{"formula": "AlGaIn₆As₈", "sg": "R3m, #160", "case": "on the lattice of In6GaAlP8", "xc": "r²SCAN", "avg. NN distance rNN [angstrom]": 2.485, "average nearest-neighbor distance at the 4-coordinate As site [angstrom]": 2.513}
{"formula": "PbSnO₃ (lead metastannate)", "sg": "R3̄, #148", "case": "at 6 GPa", "experimental value": "PbSnO3 (Fd-3m) at ambient pressure: volume 15.39 Å³/atom (diffraction)", "xc": "r²SCAN", "average volume per atom [Å3/atom]": 15.0}
{"formula": "NiPt₇", "sg": "Fm3̄m, #225", "xc": "WC", "N(E) within ~0.2 eV of EF [states/eV per atom]": 1.712, "spin polarization near the Fermi level [%]": -25.68, "largest atomic spin magnetic moment [Bohr magnetons]": 0.911}
{"formula": "ScPdNi4", "sg": "F-43m", "xc": "SCAN+rVV10", "average volume per atom [Å3/atom]": 12.4}
{"formula": "Ti₃HfN₄", "sg": "Pmm2, #25", "xc": "MACE-MPA-0 (machine-learned potential)", "average volume per atom [Å3/atom]": 10.1}
{"formula": "Sr2Co6AlGa3", "sg": "P-6m2", "xc": "SevenNet-0 (machine-learned potential)", "VRH shear modulus G [GPa]": 52.53, "aggregate Young's modulus Y (VRH) [GPa]": 136.1, "highest Γ-point phonon frequency of the simulation cell [cm^-1]": 385.4, "E_mix (ref. SrCo₃Ga₂ and SrCo₃Al₂, both P6/mmm) [meV per atom]": -1.323, "Poisson's ratio from the Hill-averaged bulk and shear moduli": 0.295, "longitudinal sound speed in the polycrystalline material [km/s]": 5.226}
{"formula": "Al₂GaN₂Sb", "sg": "Cm, #8", "xc": "PBEsol", "calculated electronic band gap [eV]": 0.00}
{"formula": "ZnRhRuZr", "sg": "Pmmm, #47", "xc": "SevenNet-l3i5 (machine-learned potential)", "VRH shear modulus G [GPa]": 59.70, "aggregate Young's modulus Y (VRH) [GPa]": 162.1, "Poisson's ratio from the Hill-averaged bulk and shear moduli": 0.358, "longitudinal sound speed in the polycrystalline material [km/s]": 5.344, "polycrystalline shear wave velocity [km/s]": 2.513, "Debye temperature (elastic) [K]": 335.4}
{"formula": "AlB2P2As", "sg": "I-4m2", "xc": "TASK", "harmonic mean of the directional hole effective masses [mₑ]": 0.274}
{"formula": "Pd₂RhSc", "sg": "P4/mmm, #123", "xc": "PBEsol", "Debye temperature (elastic) [K]": 375.6}
{"formula": "WB (tungsten monoboride)", "sg": "P2₁/m, #11", "xc": "MS0", "N(E) within ~0.4 eV of EF [states/eV per atom]": 0.372}
{"formula": "GaRhSr", "sg": "P4/nmm, #129", "case": "+1.5% biaxial strain in the (001) plane", "xc": "HSE06", "calculated electronic band gap [eV]": 0.00}
{"formula": "PbLi₂GeCl₆", "sg": "R3, #146", "xc": "G0W0+BSE", "binding energy Eb of the lowest-energy direct exciton [eV]": 1.031, "photon energy of the first optically allowed exciton resonance [eV]": 5.012, "index of refraction at 589 nm (excitons included)": 1.938}
{"formula": "FeAgSb", "sg": "P4/nmm, #129", "xc": "PBEsol", "K0 [GPa]": 99}
{"formula": "BaFeSO6", "sg": "P312", "xc": "PBEsol+SOC", "magnetic moment per atom [μB per atom]": 0.22}
{"formula": "NbHfC₂", "sg": "R3̄m, #166", "case": "+2% biaxial strain in the (11-20) plane", "xc": "LDA", "calculated electronic band gap [eV]": 0.00}